- SiC (space group R-3m): DFT-PBE formation energy from the elements -0.07 eV/atom [experiment: SiC (phase not stated): formation enthalpy -66.98 kJ/mol (298 K)]
- CrV2O5 (space group #15): DFT-r2SCAN theoretical density 4.83 g/cm^3, atomization energy per atom 5.97 eV/atom, total DOS at the Fermi energy 0.37 per eV per atom
- RbSmTe2 (space group #166): DFT-PBE (remark: 4f moments left out) net magnetization 0.00 μ_B/atom
- Mo2Mn4AlSi (space group #166): DFT-r2SCAN (remark: the magnetic order is undecided) max. atomic moment 3.34 Bohr magnetons, magnetic polarization J 1.11 T, unsigned degree of spin polarisation at E_F 24 %, energetic preference for ferromagnetism over the lowest-lying alternative ordering 2 meV per magnetic atom
- S2O4Cl2 (space group #1): rev-vdW-DF2 formation energy from the elements -0.87 eV/atom
- Fr2NaMnO4 (space group #11): r2SCAN+U O2 release energy 5.27 eV per molecule, weight fraction released as O2 in the first step 2.7 %
- Ba3ZnN (space group #12): r2SCAN+rVV10 formation energy from the elements -0.42 eV/atom
- PbMgF6 (space group #148): r2SCAN+U formation energy from the elements -2.77 eV/atom
- HgMnWBr7 (space group #12): r2SCAN+U+rVV10 theoretical density 5.47 g/cm^3, ΔE vs. competing phases 38 meV per atom
- La2CoSn4 (space group #38): DFT-r2SCAN net magnetization 0.00 μ_B/atom
- L12 Ni3In: DFT-PBEsol formation energy from the elements -0.07 eV/atom [experiment: Ni3In (P63/mmc): formation enthalpy -47.1 kJ/mol (at 298 K)]
- LaPS (space group #62): DFT-r2SCAN theoretical density 4.87 g/cm^3, atomization energy per atom 5.26 eV/atom, total DOS at the Fermi energy 0.005 per eV per atom
- NaVO2 (space group P3m1): DFT-r2SCAN net magnetization 0.00 μ_B/atom
- NaAuTe (space group #194): DFT-r2SCAN net magnetization 0.00 μ_B/atom
- Cu2MnO4 (space group #227): DFT-r2SCAN formation energy from the elements -1.16 eV/atom
- cochromite (CoCr2O4): DFT-PBE net magnetization 0.43 μ_B/atom [experiment: saturation moment per atom 0.0257 μB (spinel, 4 K)]